Simulation summary

| Crystal | Symmetry | Case | Method | Remark | Result | experiment |
|---|---|---|---|---|---|---|
| Ag$_{2}$Al$_{2}$Se$_{3}$S | C2 | - | rMS-RPBEl | - | E$_{mix}$ (ref. AgAlSe$_{2}$ and AgAlS$_{2}$, both I$\bar{4}$2d) 3.602 meV per atom | - |
| ZnAg | I41/amd | - | DFT (PBEsol) | - | electronic DOS in a window of about ±0.2 eV centered on the Fermi energy 0.176 states/eV per atom; mean magnitude of the group velocity on the Fermi surface 12.91 10⁵ m/s; Drude plasma energy ħω_p averaged over directions 8.070 eV; ω$_{p}$ (basal plane) 8.974 eV; Drude ħω_p (c-axis component) 5.857 eV; ⟨ρλ⟩ (orientational average) 10.73 10⁻¹⁶ Ω m² | - |
| CaO | P6$_{3}$/mmc | - | HISS | - | calculated band-gap energy 5.65 eV | CaO (Fm-3m): band gap = 6.9 eV (direct, optical) |
| HgSe | Pnma | -2.25% biaxial strain in the (100) plane | r²SCAN+D3(BJ) | without LO-TO splitting | highest Γ-point phonon frequency 203 cm^-1 | unstrained HgSe (F-43m): highest zone-centre phonon = 133 cm⁻¹ (90 K, Raman scattering) |
| Pb$_{3}$MgSnTe$_{5}$ | R3m | - | DFT (PBEsol) | - | cell volume per atom 31.5 A^3/atom | - |
| GdSeF | P4/nmm | - | r²SCAN+SOC | - | harmonic average of the effective mass of holes over crystal directions 0.370 mₑ; maximum local spin moment 6.700 Bohr magnetons; maximum absolute local orbital moment 0.002 Bohr magnetons | - |
| MoB$_{2}$ | Pmmn | - | PBEsol+DMFT | - | maximum long-time d-shell magnetic moment in the paramagnetic phase 0.057 Bohr magnetons; highest instantaneous on-site magnetic moment of the d electrons 1.728 Bohr magnetons; m*/m$_{band}$ 1.081 | - |
| HfCuNi | I4mm | - | r2SCAN meta-GGA | - | crystallographic density D$_{x}$ 11.59 g/cm3; mean nearest-neighbour distance 2.635 Å; a 3.260 Å; cell length c 8.106 Å; average nearest-neighbor distance at the 10-coordinate Cu site 2.682 Å | - |
| GeSi$_{11}$C$_{2}$ | R3m | uniaxial [0001] strain of -0.8% | DFT (PBEsol) | without LO-TO splitting | highest Γ-point phonon frequency 730 cm^-1 | - |
| LaYSbSe | P2/m | - | PET-OMat-S (machine-learned potential) | - | Hill-averaged shear modulus G$_{H}$ 31.32 GPa; E$_{Hill}$ 80.43 GPa; highest zone-center phonon frequency of the computed cell 176.3 cm^-1; E$_{mix}$ (ref. La$_{2}$SbSe and Y$_{2}$SbSe, both R$\bar{3}$m) 29.36 meV per atom; Poisson's ratio (Hill) 0.284; polycrystalline longitudinal sound velocity 4.146 km s⁻¹ | - |
| KAlS$_{2}$ | R$\bar{3}$m | - | HSE06 hybrid DFT | - | formation energy from the elements -1.26 eV per atom | - |
| Mg$_{3}$AgAl$_{3}$Ge$_{2}$ | P$\bar{6}$2m | - | r2SCAN meta-GGA | - | crystallographic density D$_{x}$ 4.144 g/cm3; mean nearest-neighbour distance 2.659 Å; a 6.743 Å; cell length c 4.143 Å; average nearest-neighbor distance at the 9-coordinate Ag site 2.699 Å | - |
| SnBrI | C2/m | lattice parameters set to PbBrI values | r²SCAN+rVV10 | - | lowest zone-center optical phonon frequency (negative if imaginary) 15.41 cm^-1 | - |
| MgPtPdSn | F$\bar{4}$3m | lattice parameters set to MgPtPdAl values | r2SCAN meta-GGA | - | ρ(300 K) 7.8 μΩ-cm | - |
| Y$_{2}$ScN$_{3}$ | Immm | - | r2SCAN meta-GGA | - | calculated band-gap energy 0.50 eV | - |
| Sb3AsO4F4 | P1 | - | HSE06+D3(BJ) | doubtful: it relaxed to a cell whose proportions differ from the given one's by over 8% | cell volume per atom 16.8 A^3/atom | - |